In experiments on MgO (Fm-3m), the density is 3.58 g/cm³ (Irtran 5) and the cohesive energy is 1000 kJ/mol. MgO was studied in r2SCAN+rVV10, where its density equals 3.62 g/cm³, its energy above competing phases equals -1578 meV/atom and its cohesive energy equals 5.36 eV/atom.
Measurements on O4SeTe (P1) find a volume of 15.14 Å³/atom (diffraction). O4SeTe (space group P4_2/n, #86) was studied in HSE06+D3, where its volume equals 15.0 Å³ per atom.
KMoO2F (space group P3121) was studied in LDA, where its magnetic moment equals 0.00 μB per atom.
Within r2SCAN+U, 3R-CuO2Sc is found to have a formation energy of -2.68 eV per atom.
Within r2SCAN, YZn3 (space group Pnma, #62) is found to have a resistivity at 300 K of a square wire 8 nm wide in r2SCAN of 44.8 μΩ cm.
V3(O2)F13 (space group Pnma) was studied in r2SCAN+U+rVV10, where its density equals 2.97 g/cm³ and its energy above competing phases equals 56 meV/atom.
AlBr3Cl2SeTeY2 (space group P-1, #2) was studied in Meep, on r2SCAN with the gap of HSE06, where its wire-grid extinction ratio at 193 nm equals 42.6 dB and its wire-grid transmittance at 193 nm equals 27 %.
B6O12SZn4 (space group I-43m, #217) was studied in DD-r2SCANH with spin-orbit coupling, where its excess of the least direct gap over the band gap by DD-r2SCANH equals 0.00 eV.
Al2CrMoO6 (space group P-3m1) was studied in r2SCAN+U, where its volume equals 10.0 Å³ per atom.
CoSi3Sr (space group I4mm, #107) was studied in r2SCAN, where its bulk modulus equals 103 GPa.
Within HSE06, Li7I8 (space group C2/m) is found to have a calculated least direct gap of 2.88 eV.
B6TaV3(110) (space group Amm2, #38) was studied in r2SCAN, where its surface energy equals 2.89 J/m².